Simulation summary

HSE06 gives TaW2 (Cmcm) an atomic volume of 16.4 A^3/atom. PBEsol+D3(BJ) gives beryllium sulfide (R-3m, rhombohedral) an atomic volume of 14.6 A^3/atom. LDA gives RuPd (P4/nmm, tetragonal) an atomic volume of 13.6 A^3/atom. HSE06 predicts that MgFePt2 (P4/mmm) (+1% biaxial strain in the (001) plane) has an atomic volume of 15.1 A^3/atom. PET-OMat-S (machine-learned potential) gives C3Ge2Si (P3m1) an atomic volume of 11.6 A^3/atom. r2SCAN predicts that CaZrZnGa (F-43m) has an atomic volume of 20.6 A^3/atom. BEEF-vdW gives lithium aluminum selenide (R-3m, rhombohedral) an atomic volume of 19.1 A^3/atom. HSE06+D3(BJ) predicts that Ca2CdBr6 (C2/m, monoclinic) has an atomic volume of 30.0 A^3/atom. AM05 predicts that TiCuAl2 (P4mm) has an atomic volume of 14.5 A^3/atom. PBEsol gives Ti6Al3C2N (Cm) (+2.4% biaxial strain in the (010) plane) an atomic volume of 13.9 A^3/atom. MS2 predicts that Ga2GeTe (I-42d, tetragonal) (at 4 GPa) has an atomic volume of 24.8 A^3/atom. rVV10 gives MoSTe (P-6m2, hexagonal) an atomic volume of 22.2 A^3/atom. SevenNet-0 (machine-learned potential) predicts that Pb2CdSe3 (C2/m, monoclinic) has an atomic volume of 27.9 A^3/atom. PBEsol gives Ga3Al2PAs4 (R3m) (-0.8% uniaxial strain along [11-20]) an atomic volume of 22.1 A^3/atom. optB88-vdW predicts that K2PdSe2 (Immm, orthorhombic) has an atomic volume of 27.1 A^3/atom. PBEsol gives K2NaNbO8 (I-42m, tetragonal) an atomic volume of 13.9 A^3/atom. HSE06 predicts that Ir3Au (R-3m) has an atomic volume of 14.8 A^3/atom. PET-MAD-S 1.6 (machine-learned potential) predicts that Hf2ZrTi3N6 (C2/m, monoclinic) (-1.6% uniaxial strain along [100]) has an atomic volume of 10.6 A^3/atom. r2SCAN-L gives C40 VSi2 (P6222) an atomic volume of 12.6 A^3/atom. Measurements on it find a volume of 12.82 Å³/atom (diffraction). LDA predicts that T′-lanthanum cuprate (I4/mmm, tetragonal) (+1% biaxial strain in the (110) plane) has an atomic volume of 14.0 A^3/atom. Experiment gives unstrained La2CuO4 (Cmce) a volume of 13.63 Å³/atom (diffraction). r2SCAN predicts that HfZr3N4Se2 (Cm, monoclinic) has an atomic volume of 15.3 A^3/atom. HSE06 predicts that CeFeGe3 (I4mm, tetragonal) (+1% uniaxial strain along [001]) has an atomic volume of 17.6 A^3/atom. r2SCAN+D3(BJ) gives SrAl (Cmcm) an atomic volume of 33.3 A^3/atom. r2SCAN predicts that TaCu (Pmmn) has an atomic volume of 15.0 A^3/atom. r2SCAN predicts that NaAuBaSe2 (P2/c, monoclinic) has an atomic volume of 30.0 A^3/atom. HSE12 predicts that YZnGa (P63mc, hexagonal) (at 8 GPa) has an atomic volume of 18.5 A^3/atom. MACE-MPA-0 (machine-learned potential) gives Ti2VIr2CuGa2 (P-4m2, tetragonal) an atomic volume of 14.3 A^3/atom. optB88-vdW predicts that FeNi4 (I4/m, tetragonal) has an atomic volume of 11.0 A^3/atom. PBEsol predicts that Ni3CuAl2 (P3m1) has an atomic volume of 12.0 A^3/atom. PET-OMat-S (machine-learned potential) gives AgIr7 (P4/mmm, tetragonal) an atomic volume of 14.9 A^3/atom. r2SCAN+D3(BJ) predicts that In2Al3P4Sb (R3m, rhombohedral) (+1% biaxial strain in the (11-20) plane) has an atomic volume of 24.3 A^3/atom. LDA predicts that Au5In (P-6m2, hexagonal) has an atomic volume of 17.5 A^3/atom.